compound  space group  system  theory  remark  result  experimental value
InY<sub>2</sub>Pd<sub>3</sub>  P4/mmm  -  DFT-PBEsol  without LO-TO splitting  top zone-centre optical mode 177 cm^-1  -
Pb<sub>2</sub>SnMg<sub>2</sub>Se<sub>5</sub>  I4mm  -  MACE-MPA-0 (machine-learned potential)  -  cell volume per atom 26.7 A^3/atom  -
ethanedinitrile (C<sub>2</sub>N<sub>2</sub>)  Pbca  -  HSEsol  -  computed smallest direct gap 6.221 eV  -
NbPtGa  P-62m  -  PET-OMAD-S (machine-learned potential)  -  wavenumber of the lowest-lying optical phonon at the Brillouin zone centre (negative if imaginary) 84.98 cm^-1  -
La<sub>3</sub>Te<sub>4</sub>  I-43d  uniaxial strain ∥ [110]: -1%  DFT-r2SCAN  -  cell volume per atom 32.6 A^3/atom  unstrained La3Te4 (I-43d): volume 31.79 Å³/atom (diffraction)
PtGe<sub>4</sub>  P3<sub>1</sub>21  -  SevenNet-0 (machine-learned potential)  -  formation energy from the elements -0.18 eV atom⁻¹  -
PtCo<sub>4</sub>In  P-6m2  -  OFR2  doubtful: it includes the strain energy of another functional's geometry  formation energy from the elements 0.23 eV atom⁻¹  -
ScAgIn<sub>2</sub>  Fm-3m  -  SevenNet-l3i5 (machine-learned potential)  -  wavenumber of the lowest-lying optical phonon at the Brillouin zone centre (negative if imaginary) 69.12 cm^-1  -